First-principles data

formula  symmetry  case  theory  volume per atom [Å³/atom]  observed
orthorhombic Mg2O4Si  Cmc21  -  SCAN+rVV10  9  Mg2O4Si (Pnma): volume = 10.37 Å³/atom (295 K, diffraction)
orthorhombic Ti3W  Cmmm  -  PET-MAD-S 1.6 (machine-learned potential)  17  -
rhombohedral ordered Si0.3Ge0.7  R3m  under biaxial strain of -2% in the (0001) plane  GFN1-xTB (tight binding)  23  -
HfZr4TiSn2  C2/m  -  DFT (r2SCAN)  21  -
orthorhombic HfN4NbTi2  Cmmm  -  TM  10  -
tetragonal Mo5V3  P4/mmm  under biaxial strain of -1.5% in the (001) plane  SevenNet-0 (machine-learned potential)  15  -
tetragonal Ga5PtZr  P4/mmm  -  PET-OMat-S (machine-learned potential)  18  -
hexagonal ordered Mo0.25W0.75Te2  P-6m2  -  r²SCAN+rVV10  28  -
orthorhombic BaNi2Si2Sr  Imma  -  AM05  24  -
trigonal AlN6Sc4Y  P-3m1  -  DFT-LDA  11  -
half-Heusler AsIrTi  -  -  optB88-vdW  18  -
orthorhombic NaSSeY  Cmmm  -  r²SCAN+SOC  24  -
rhombohedral In2S3  R-3c  under biaxial strain of -0.5% in the (10-10) plane  r²SCAN+D4  22  unstrained In2S3 (R-3c): volume = 21.83 Å³/atom (diffraction)
AuInSe2  R-3m  -  DFT (r2SCAN)  28  -
tetragonal HfS4Si  I41/amd  -  MACE-MPA-0 (machine-learned potential)  21  -
tetragonal PdPt6Ti  P4/mmm  15 GPa  PET-OMAD-S (machine-learned potential)  14  -
tetragonal Cd3S2Se  P-4m2  -  Stillinger-Weber (force field)  26  -
gamma-NOTa  -  under biaxial strain of -1.2% in the (100) plane  DFT (PBEsol)  13  unstrained NOTa (C2/m): volume = 13.51 Å³/atom (diffraction)
monoclinic InS3Sc  P21/m  +0.75% strain applied along the [010] axis  r²SCAN+D3(BJ)  25  -
B2 InPd  -  -  PET-OMAD-S (machine-learned potential)  17  -
tetragonal GePPd2Sr  I4mm  -  DFT (r2SCAN)  19  -
cubic ordered PtSi0.75Ge1.25  P-43m  -  SevenNet-l3i5 (machine-learned potential)  17  -
fluorite-type CoSi2  Fm-3m  -  hybrid DFT (HSE06)  12  volume = 12.87 Å³/atom (diffraction)
monoclinic GaIn5P2Sb4  Cm  -  hybrid DFT (HSE06)  31  -